First-principles data

## trigonal Dy₂O₂Se (space group No. 164), temperature: 300
Boltzmann equation in r2SCAN results
average κL at 300 K (BTE, r2SCAN): 15.26 W/m·K
lowest directional κL at 300 K (r2SCAN): 10.64 W/m·K
ratio of the largest to the smallest principal lattice thermal conductivity at 300 K calculated with r2SCAN: 1.7
mean relative phonon linewidth at 300 K (r2SCAN): 1.0 %
Wigner coherence term as a fraction of the total lattice thermal conductivity at 300 K (r2SCAN, Boltzmann transport): 1 %

## TlScO2 (space group R-3m)
r2SCAN+rVV10 results
net magnetic moment μ: 0.0 Bohr magnetons per atom

## cubic Ba₂InTaO₆ (space group No. 225)
DD-r2SCANH with spin-orbit coupling results
computed energy band gap: 6.8 eV

## monoclinic As₂TeS₂ (space group No. 14)
DD-r2SCANH with spin-orbit coupling results
computed energy band gap: 2.1 eV

## cubic LaAcRu₄ (space group No. 216)
r²SCAN results
highest magnetic moment on any atom: 0.93 Bohr magnetons
saturation magnetisation μ_0M_s: 0.33 T
spin polarization ratio at the Fermi energy (absolute value): 64 %
FM stabilisation energy against the most favourable competing order: 8 meV per magnetic atom

## NaInS2 (space group R-3m)
r²SCAN results
formation energy per atom: -1.1 eV per atom

## ThH2Br2 (space group P-4m2)
optB86b-vdW results
mass per unit volume: 5.62 g/cm3
ΔE vs. competing phases: 185 meV per atom

## Li2PdBi (space group F-43m)
r2SCAN, from the optical spectrum results
Drude plasma frequency: 5.87 eV

## trigonal CsCd₄AsS₃ (space group No. 156)
r2SCAN+rVV10 results
net magnetic moment μ: 0.0 Bohr magnetons per atom

## monoclinic CuMgAlSe₃ (space group No. 8)
HSE06 results
average volume per atom: 23 A^3/atom

## hexagonal Y₂O₂S (space group No. 194)
rev-vdW-DF2 results
average volume per atom: 16 A^3/atom

## orthorhombic BiZn₂VO₆ (space group No. 63)
a learned potential, harmonic, on a structure that the potential relaxed and DFT didn't results
lowest Γ-point optical phonon frequency from a machine-learned potential (negative if imaginary): -38 cm^-1
ω_max(Γ) (MLIP, no LO-TO splitting): 945 cm^-1
lowest phonon frequency at cell-doubling wavevectors from a machine-learning potential (negative if imaginary): -47 cm^-1
largest imaginary phonon frequency from a machine-learning potential (given as negative, 0 if none): -47 cm^-1
highest phonon frequency from a machine-learned interatomic potential: 991 cm^-1

## tetragonal Cs₂CrSnCl₆ (space group No. 123)
r2SCAN+rVV10 results
remark: the magnetic order is undecided
highest magnetic moment on any atom: 3.48 Bohr magnetons
saturation magnetisation μ_0M_s: 0.00 T
spin polarization ratio at the Fermi energy (absolute value): 0.0 %
FM stabilisation energy against the most favourable competing order: -3.1 meV per magnetic atom

## orthorhombic PtGeS (space group No. 29)
r²SCAN results
effective mass of electrons: 0.27 m_0

## trigonal SnSb (space group No. 164), wavelength: 633, thickness: 10
r2SCAN, for the best-conducting or the mean polarisation results
remark: above a zero of ε1 at 0.32 eV that is too damped to count
lowest plasmon energy ħω_p (highest-conductivity or averaged polarization): 14.54 eV

## tetragonal PbBiO₂I (space group No. 107)
r²SCAN results
formation energy per atom: -1.2 eV per atom

## orthorhombic Lu₂CoBe₂B₆ (space group No. 65)
r²SCAN results
solar absorption efficiency of a flat surface: 45 %
plasmonic figure of merit −ε′/ε″ at 633 nm: 0.11
power reflection coefficient at 633 nm: 52 %

## TcIrPtBe (space group P4mm)
r²SCAN results
formation energy per atom: -0.5 eV per atom

## orthorhombic Li₂Ti₃ReSi₃ (space group No. 38)
r²SCAN results
maximum zone-center phonon frequency without the nonanalytic correction: 546 cm^-1
frequency of the lowest-lying optical mode: 130 cm^-1
phonon ω_rms: 321 cm^-1

## rhombohedral In₂SeS (space group No. 160)
r²SCAN results
r²SCAN mean hole effective mass mh*: 0.35 m_0
electron effective mass for density of states calculations: 0.15 m_0
effective electron mass mn* in the direction of lowest mass: 0.11 m_0
electron effective mass in the heaviest direction: 0.18 m_0
energy of the next band above the CBM at the same k-point, relative to the CBM: 1.94 eV
hole density-of-states effective mass: 0.80 m_0

## NaLi2PS4 (space group Pna21)
r²SCAN results
formation energy per atom: -1.1 eV per atom

## orthorhombic Y₂MgRu₂ (space group No. 71)
r²SCAN results
remark: the magnetic order is undecided
highest magnetic moment on any atom: 0.42 Bohr magnetons
saturation magnetisation μ_0M_s: 0.00 T
spin polarization ratio at the Fermi energy (absolute value): 0.0 %
FM stabilisation energy against the most favourable competing order: -3 meV per magnetic atom

## 2H-MoS₂
r2SCAN, of the electrons alone, at long wavelengths results
birefringence: 1.431
refractive index: 3.424
measured: size of the birefringence = 1.34 (layered, uniaxial, at 1550 nm, optically negative, spectroscopic ellipsometry), refractive index = 4.7 (molybdenite, at 589.3 nm)

## rhombohedral GeTe
r2SCAN+rVV10 results
average volume per atom: 27 A^3/atom
measured: GeTe (Fm-3m): volume = 26.81 Å³/atom (diffraction)